{"formula": "Ge12PbSn3", "sg": "P3m1, trigonal", "case": "-1% uniaxial strain along [11-20]", "xc": "r²SCAN", "elastic strain energy [meV atom⁻¹]": 0.780, "tension-positive uniaxial stress [GPa]": -0.930}
{"formula": "Co2MgSi2Zn3", "sg": "P3m1, trigonal", "xc": "PBEsol", "volume per atom [Å³ per atom]": 13.4}
{"formula": "BaCaMnO4", "sg": "I4mm", "case": "+1.5% uniaxial strain along [001]", "xc": "r2SCANh", "net magnetization [μB per atom]": 0.00}
{"formula": "AgFO2Se", "sg": "P21/m, monoclinic", "case": "on the lattice of NaSeO2F", "xc": "HSE06", "computed band-gap energy [eV]": 3.97}
{"formula": "OY", "sg": "Fm-3m, cubic", "experiment": "a = 4.872 Å (polycrystal, X-ray diffraction of pellets)", "xc": "r²SCAN", "theoretical density [g cm⁻³]": 6.317, "average nearest-neighbor distance ⟨dNN⟩ [Å]": 2.398, "lattice parameter a [Å]": 4.796, "⟨d⟩ from the O site to its 6 NNs [Å]": 2.398}
{"formula": "Co3Ni2", "sg": "P4/mmm, tetragonal", "xc": "HSE06", "volume per atom [Å³ per atom]": 11.2}
{"formula": "F6ScW", "sg": "Fm-3m, cubic", "xc": "r²SCAN", "Poisson's ratio νH in the Hill approximation": 0.376}
{"formula": "Cd6Se5Te3Zn2", "sg": "P3m1, trigonal", "case": "+2.25% shear strain between [0001] and [1-100]", "xc": "HSE06", "computed Eg (direct) [eV]": 0.918, "elastic strain energy [meV atom⁻¹]": 0.199, "shear stress component [GPa]": 0.324}
{"formula": "AuSe3ThTl", "sg": "Cmcm, orthorhombic", "xc": "HSE06", "strong-absorption onset (α = 10 μm⁻¹) [eV]": 2.877, "reflectance at 589 nm [%]": 27.52, "refractive index n (λ = 589 nm)": 3.207, "k at 589 nm": 0.000, "refractive index n (λ = 193 nm)": 1.807, "k at 193 nm": 1.611}
{"formula": "BaAg2CuF8", "sg": "I-4", "case": "at 10 GPa", "xc": "PBEsol", "net magnetization [μB per atom]": 0.07}
{"formula": "CHf2N", "sg": "I41/amd, tetragonal", "xc": "HSE06", "remark": "doubtful: it includes the strain energy of another functional's geometry", "energy difference ΔE with respect to the Pmm2 ordered configuration [meV atom⁻¹]": -13.51}
{"formula": "AlGa3Se4Te2", "sg": "Cm, monoclinic", "xc": "r²SCAN", "enthalpy of formation [eV per atom]": -0.64}